First-principles data

[DFT-PBEsol] Au6NiPd in No. 139, (1 0 0) surface plane, 6.0 Å film: net spin moment = 0.06 μB/atom
[DFT-r2SCAN] Ge3SiC in No. 8: DOS within ~0.4 eV of E_F = 0.043 states/eV per atom
[DFT-HSE06] K2TeBr4I2 in C2/m, (001) surface, 12.9 Å film: E_surf = 0.04 J/m^2
[DFT-r2SCAN] Ag2PdCa3 in No. 123, Au incorporated on the Pd sublattice (AuPd), 1 in 4: cell length a = 3.648 Å, c lattice constant = 10.81 Å, mean distance between the dopant and its 8 nearest neighbours = 3.102 Å, relative change in volume per atom = 0.840 %
[PET-OMat-S (machine-learned potential)] ZrNi2Si3 in C2/m, Sb substituting for Si (5-fold site), 1 in 24: ΔE_sub = 1.46 eV
[DFT-r2SCAN] HgCu2GeS2Se2 in No. 5, I incorporated on the Se sublattice (ISe), 1 in 8: theoretical gap between the highest occupied and lowest unoccupied levels = 0.000 eV
[DFT-PBEsol] L12 Tl3Y, neutral vacancy on the Y sublattice (VY), 32-atom cell: DOS within ~0.4 eV of E_F = 0.532 states/eV per atom
[DFT-r2SCAN] Ti3Pd3Ge2Si, (10-10) film, about 11 Å thick (on the ordered crystal's own axes), with Sn for the outermost Ge (remark: doubtful): vacuum work function = 4.12 eV
[DFT-r2SCAN] Ag2BaTe2 in No. 62, Bi incorporated on the Te sublattice (BiTe) (site 2 of 2), 1 in 16: cell length a = 11.03 Å, b lattice parameter = 4.629 Å, c lattice constant = 11.91 Å, mean distance between the dopant and its 4 nearest neighbours = 2.856 Å, relative change in volume per atom = 0.072 %
[mTASK] Al2Ga3In2P7 in No. 160: theoretical width of the largest electronic gap close to E_F = 2.178 eV, theoretical gap between the highest occupied and lowest unoccupied levels = 2.178 eV
[HISS] RhTi2 in No. 139: DOS within ~0.2 eV of E_F = 0.314 states/eV per atom, ⟨v_F⟩ = 5.410 10⁵ m/s
[HSE06+D3] LiH3S2 in No. 12: theoretical band gap = 5.16 eV
[DFT-PBEsol] AlAg2Mn2S6, (010)-oriented slab, about 10 Å thick (on the ordered crystal's own axes): cell length a = 5.818 Å, b lattice parameter = 7.541 Å, mean nearest-neighbour distance = 2.285 Å, geometric thickness (center to center of the outermost atoms) = 8.662 Å
[DFT-PBEsol] Al2InAs3 in No. 31, (1 0 0) surface plane, 12.3 Å film: CBM depth below vacuum = 4.19 eV
[MACE-MPA-0 (machine-learned potential)] VNbO5 in No. 11 (remark: without LO-TO splitting): ω_max(Γ) = 950 cm-1
[MACE-MPA-0 (machine-learned potential)] Y3Pd12In in P4/mmm, Hf substituting for Y (site 2 of 2), 1 in 6: ΔE_sub = -0.33 eV
[DFT-r2SCAN] Hg3ZnSe4 in I-42m, (100) surface, 9.0 Å film: IP = 6.15 eV
[DFT-HSE06] Ti2O3, (11-20)-oriented slab, about 8 Å thick, with Se for the outermost O: theoretical band gap = 0.00 eV
[SCAN] Al5Rh6Hf in No. 12: DOS within ~0.4 eV of E_F = 0.378 states/eV per atom
[DFT-r2SCAN] TiGeN2O in No. 9, (0 1 0) surface plane, 9.0 Å film: CBM depth below vacuum = 3.15 eV
[DFT-r2SCAN] AlNiIrY2 in No. 44, neutral vacancy on the Y sublattice (VY), 30-atom cell: DOS within ~0.4 eV of E_F = 0.635 states/eV per atom
[DFT-r2SCAN] FeTlBr3 in No. 62, (0 0 1) surface plane, 22.6 Å film: IP = 4.96 eV
[DFT-r2SCAN] PtV in No. 123: cell volume per atom = 14.0 Å³ per atom [expt.: volume 14.08 Å³/atom (diffraction)]
[DFT-r2SCAN] Sn4Si2Ge5N in No. 8, close pair (remark: doubtful: the cells may differ in a second way, such as a distortion that only some of them made, so their differences needn't come from the stated change): pair interaction energy (negative = attractive) = -1.406 eV